Calculated properties

Hf2CSb in R-3m / PET-OMat-S (machine-learned potential) (remark: without LO-TO splitting) / top optical phonon 571 cm⁻¹
AuAgCl6 in R-3, -1.5% biaxial strain in the (0001) plane, other dimensions held / DFT (PBEsol) (remark: without LO-TO splitting) / top optical phonon 311 cm⁻¹
wurtzite SiGe / DFT (PBEsol) (remark: without LO-TO splitting) / top optical phonon 405 cm⁻¹ [lab value: Si0.5Ge0.5 (diamond-type random alloy, Fd-3m): highest zone-centre phonon 490 cm⁻¹ (film, 300 K, Raman scattering)]
Fe2CoZn in P4mm / HSE06 hybrid DFT (remark: without LO-TO splitting) / top optical phonon 287 cm⁻¹
In3GaNAs3 in P3m1 / HSE06 hybrid DFT (remark: without LO-TO splitting) / top optical phonon 514 cm⁻¹
ReMoSSe3 in P3m1 / HSE06+D3(BJ) (remark: without LO-TO splitting) / top optical phonon 461 cm⁻¹
IrCu intermetallic in Pm-3m / r2SCAN meta-GGA (remark: without LO-TO splitting) / top optical phonon 249 cm⁻¹
TaMoW8 intermetallic in P-1 / DFT (PBEsol) (remark: without LO-TO splitting) / top optical phonon 254 cm⁻¹
NiPtAl2 intermetallic in I-4m2 / MACE-MPA-0 (machine-learned potential) (remark: without LO-TO splitting) / top optical phonon 337 cm⁻¹
Mg2CdZnO4 (magnesium cadmium zinc oxide) in Pmmm / rVV10 (remark: without LO-TO splitting) / top optical phonon 533 cm⁻¹
GeSi6C in R3m / r2SCAN meta-GGA (remark: without LO-TO splitting) / top optical phonon 743 cm⁻¹
Ag3PS4 in Pmn21, ε_biax = +1.5% in the (001) plane / r2SCAN meta-GGA (remark: without LO-TO splitting) / top optical phonon 528 cm⁻¹
RbIn4I5 in I4/m / PET-OMAD-S (machine-learned potential) (remark: without LO-TO splitting) / top optical phonon 114 cm⁻¹
VPd2 intermetallic in Immm, -2.4% strain applied along the [001] axis / HSE06 hybrid DFT (remark: without LO-TO splitting) / top optical phonon 233 cm⁻¹
Cd3HgS4 in P3m1 / DFT (PBEsol) (remark: without LO-TO splitting) / top optical phonon 293 cm⁻¹
SrCu5 intermetallic in F-43m / PET-OMAD-S (machine-learned potential) (remark: without LO-TO splitting) / top optical phonon 261 cm⁻¹
Ag4SiGeO6 in Cm / r2SCAN meta-GGA (remark: without LO-TO splitting) / top optical phonon 960 cm⁻¹
NiPt5Fe2 intermetallic in I4/mmm / EAM (force field) (remark: without LO-TO splitting) / top optical phonon 221 cm⁻¹
BeHgZnSe3 (beryllium mercury zinc selenide) in Imm2 / r2SCAN meta-GGA (remark: without LO-TO splitting) / top optical phonon 487 cm⁻¹
Sc5FePo6 in P-31m / r2SCAN meta-GGA (remark: not the ground state; without LO-TO splitting) / top optical phonon 196 cm⁻¹
ScCu2Sn3 intermetallic in P6/mmm, same cell size and shape as ScCu2Al3 / PET-OMat-S (machine-learned potential) (remark: without LO-TO splitting) / top optical phonon 394 cm⁻¹
Cr3N (chromium nitride) in P6322 / r2SCAN meta-GGA (remark: without LO-TO splitting) / top optical phonon 672 cm⁻¹
AgZrRuRh intermetallic in F-43m / PET-OMat-S (machine-learned potential) (remark: without LO-TO splitting) / top optical phonon 169 cm⁻¹
Sr2AgSb (strontium silver antimonide) in R-3m / PET-OMat-S (machine-learned potential) (remark: without LO-TO splitting) / top optical phonon 110 cm⁻¹